compound & symmetry & case & method & remark & atomic volume [Å³/atom] & expt. \\
\hline
La1 O4 Sr1 V1 & Cmmm & - & MACE-MPA-0 (machine-learned potential) & - & 13.9 & - \\
cubic perovskite BaNpO3 & - & - & r²SCAN & - & 17.1 & - \\
Sb1 Sc2 Se1 & R-3m & - & r²SCAN & - & 22.8 & - \\
Cr6 In1 Si1 & Pm-3 & (001) in-plane biaxial strain of -1% & PET-OMat-S (machine-learned potential) & - & 12.6 & - \\
Bi1 Ga1 S4 & Cmmm & - & r²SCAN & - & 23.0 & - \\
In4 Li1 Mg1 Sr6 & C2/m & - & HSE & - & 34.7 & - \\
In3Ga4P3Sb4 & R3m & at 8 GPa & r²SCAN & - & 24.7 & - \\
InGaAsSb & P4/mmm & at 1 GPa & r2SCAN+rVV10 & - & 23.0 & - \\
Al5 Au1 Mo1 Ta1 & Pmm2 & (100) in-plane biaxial strain of +0.5% & CHGNet 0.3.0 (machine-learned potential) & doubtful: it relaxed to a cell whose proportions differ from the given one's by over 8% & 15.9 & - \\
Co2 Ni1 Sn1 & P4/mmm & - & GGA-PBEsol & - & 12.4 & - \\
Mg2 S2 Te3 Zn3 & R3m & - & GGA-PBEsol & - & 26.1 & - \\
Ba2 In1 Li6 & P-3m1 & - & PET-OMat-S (machine-learned potential) & - & 28.8 & - \\
Pb7 S1 Se5 Te1 & R3m & under uniaxial strain of +3% in the [0001] direction & r²SCAN & - & 30.1 & - \\
Cd1 Ni6 Ta1 & P4/mmm & (001) in-plane biaxial strain of -1% & SevenNet-l3i5 (machine-learned potential) & - & 12.5 & - \\
Cu1 La2 Ni1 Si4 & Amm2 & - & GGA-PBEsol & - & 17.8 & - \\
Mg4IrPtAl2 & P-6m2 & at 4 GPa & WC & - & 16.9 & - \\
Fe1 Pb4 S2 Te3 & I4mm & - & PET-OMat-S (machine-learned potential) & - & 30.3 & - \\
Pt2Sn3 & P21/m & -1.5% biaxial strain in the (010) plane & GGA-PBEsol & - & 22.2 & unstrained Pt2Sn3 (P63/mmc): volume 21.08 Å³/atom (diffraction) \\
As1 Eu1 Ru1 & P4/nmm & - & rVV10 & - & 21.3 & - \\
Ga1 Sn1 & P-6m2 & - & r²SCAN & - & 23.1 & - \\
YSe (yttrium monoselenide) & Pm-3m & - & SevenNet-l3i5 (machine-learned potential) & - & 22.6 & YSe (Fm-3m): volume 23.76 Å³/atom (diffraction) \\
F6 Mn1 Rb1 V1 & P312 & - & r²SCAN & - & 17.2 & - \\
Pb2TeS & P4/mmm & - & r²SCAN & - & 31.1 & - \\
Cd2 Ge1 Se4 & Aem2 & - & r²SCAN & - & 27.3 & - \\
Sn3GeS4Se4 & P2/m & - & PET-MAD-S 1.6+D3(BJ) (machine-learned potential) & - & 23.8 & - \\
Cd7 S1 Te6 & R3m & (0001) in-plane biaxial strain of -0.5% & Stillinger-Weber (force field) & - & 32.4 & - \\
YIn2BiTe4 & P2/m & - & PET-OMat-S (machine-learned potential) & - & 34.8 & - \\
Ti3Ru4Ge4 & Immm & - & GGA-PBEsol & - & 15.2 & - \\
CdI3 & C2 & - & LDA & doubtful: it relaxed to a cell whose proportions differ from the given one's by over 8% & 36.8 & - \\
Hf5TaGeC3 & P3m1 & - & GGA-PBEsol & - & 15.8 & - \\
HgCl2 (mercury(II) chloride) & Pnma & - & PET-OMat-S+D3(BJ) (machine-learned potential) & - & 27.8 & volume 27.37 Å³/atom (diffraction) \\
Mg2SnO4 (magnesium orthostannate) & I-42d & - & GGA-PBEsol & - & 13.2 & - \\